Calculated properties

Mg2Ir2In (space group Immm) by r2SCAN → colour CIELAB (L*) 77, colour CIELAB (a*) 0.00, colour CIELAB (b*) 6, colour CIELAB (C*) 6
monoclinic C10H8I2N2Zn (space group C2/c, #15) by r2SCAN+rVV10 → volume 13.8 Å³ per atom [lab value: volume 13.98 Å³/atom (100 K, diffraction)]
fcc plutonium dihydride by r2SCAN → absorption of a small sphere in water (400 to 700 nm) 21 μm²/μm³, absorption of a small sphere in water (700 to 1350 nm) 6.0 μm²/μm³
trigonal SnGe2Br6 (space group P-3m1, #164) by r2SCAN+rVV10 → field gradient Vzz (Sn) 0.012 ×10²¹ V/m², field gradient's asymmetry (Sn) 0.00, field gradient Vzz (Ge) 0.88 ×10²¹ V/m², field gradient's asymmetry (Ge) 0.00, quadrupole coupling size (Ge) 4.19 MHz, highest NQR line (Ge) 0.698 MHz
monoclinic C12H12CuN4O4 (space group C2/c, #15) by r2SCAN+rVV10 → nearest neighbours (N–H) 1.01 Å, nearest neighbours (C–H) 1.08 Å, nearest neighbours (C–O) 1.25 Å, nearest neighbours (C–N) 1.34 Å, nearest neighbours (Cu–O) 1.99 Å
hexagonal Ca4RhCuZn2 (space group P-6m2, #187) by r2SCAN+rVV10 → states at the Fermi level per eV per atom of its element (Ca 3d) 0.52, states at the Fermi level per eV per atom of its element (Rh 4d) 0.37, states at the Fermi level per eV per atom of its element (Cu 3d) 0.073, states at the Fermi level per eV per atom of its element (Zn 3d) 0.010
orthorhombic Ba2Pd5In4 (space group Fmmm, #69) by r2SCAN → interband ε2 (3 eV) 8.5, interband ε2 (5 eV) 4.9
trigonal ScPd2InGa2 (space group P-3m1, #164) by r2SCAN → states at the Fermi level per eV per atom of its element (Sc 3d) 0.94, states at the Fermi level per eV per atom of its element (Pd 4d) 0.27, states at the Fermi level per eV per atom of its element (In 5s) 0.064, states at the Fermi level per eV per atom of its element (In 5p) 0.26, states at the Fermi level per eV per atom of its element (Ga 4s) 0.069, states at the Fermi level per eV per atom of its element (Ga 4p) 0.37
orthorhombic BaAg10Ga2 (space group Fmmm, #69) by r2SCAN → energy of formation -0.09 eV per atom
CuAuZn2 (space group I-4m2) by r2SCAN → states at the Fermi level per eV per atom of its element (Cu 3d) 0.059, states at the Fermi level per eV per atom of its element (Au 5d) 0.044, states at the Fermi level per eV per atom of its element (Zn 3d) 0.006
monoclinic K2Na3AuO4 (space group C2/m, #12) by r2SCAN → energy of formation -1.23 eV per atom
triclinic C11H13CuN5O4 (space group P-1, #2) by r2SCAN+rVV10 → bulk over shear modulus 2.22, longitudinal sound speed 4.15 km/s, transverse sound speed 2.20 km/s, mean sound speed 2.46 km/s, Debye temperature 351 K, minimum lattice thermal conductivity 1.1 W/(m K)